Computed values

Y₂Ni₃PCl in #160, +2% uniaxial deformation along [0001], cell otherwise fixed by MACE-MPA-0 (machine-learned potential) (remark: doubtful: it relaxed to a cell whose proportions differ from the given one's by over 8%) => elastic strain energy 1.361 meV/atom, applied uniaxial stress (σ > 0 for tension) 1.105 GPa
zincblende BeSe in #216, sheared by +4.5% between the [110] and [001] axes by DFT (PBE) => elastic strain energy 7.280 meV/atom, shearing stress (τ) 2.989 GPa
purple plague (AuAl₂) by r²SCAN+D4 => V/N 18 Å^3/atom; vs experimental value: volume 18.00 Å³/atom (diffraction)
Na3As in Fm-3m by DFT (PBEsol) => V/N 22 Å^3/atom; vs experimental value: Na3As (P63/mmc): volume 25.17 Å³/atom (diffraction)
MoReS₂Se₂ in #187 by hybrid DFT (HSE06) => net magnetic moment μ 0.1 μ_B/atom
MgZn₃O₄ in #8, sheared by +3.6% between the [010] and [100] axes by DFT (r2SCAN) => calculated E_g^dir 1.774 eV; vs experimental value: MgZn3O4 (alloy, P63mc): band gap 3.83 eV (film, optical absorption)
InAlO₃ in #155 by DFT (PBE) => density 5.778 g/cc, mean nearest-neighbour (NN) spacing 1.991 Å, lattice parameter along the a axis 5.240 Å, cell length c 13.76 Å, average distance from the Al site to its 6 nearest neighbors 1.972 Å
Ca₃RhCrO₆ in #167 by PBE+U => net magnetic moment μ 0.0 μ_B/atom
CoCuIn in P3m1 by DFT (PBE) => net magnetic moment μ 0.4 μ_B/atom
GaAs, freestanding sheet by DFT (LDA) => E_vac − E_CBM 5.1 eV
Ni₂InSn in #225 by vdW-DF-cx => V/N 15 Å^3/atom
InGa₂AlP₄ in #160 by DFT (PBE) => V/N 22 Å^3/atom
Ir3Ge7-type Mo₃Sb₇, uniaxial strain ∥ [111]: +1.5% by PET-OMAD-S (machine-learned potential) => elastic strain energy 2.499 meV/atom, applied uniaxial stress (σ > 0 for tension) 2.454 GPa
Si3C in R3m by DFT (PBE) => average DOS within approximately ±0.2 eV of the Fermi level 0.189 states/eV per atom, average Fermi velocity 6.493 10⁵ m/s
TiAgGa₂ in #123 by DFT (PBEsol) => density 7.874 g/cc, mean nearest-neighbour (NN) spacing 2.773 Å, lattice parameter along the a axis 4.057 Å, cell length c 3.782 Å, average distance from the Ga site to its 12 nearest neighbors 2.805 Å
Co2InSb in C2/m, -3% biaxial strain in the (100) plane by DFT (PBEsol) => average DOS within approximately ±0.2 eV of the Fermi level 0.866 states/eV per atom, elastic strain energy 23.10 meV/atom, mean biaxial stress (tension positive) -7.637 GPa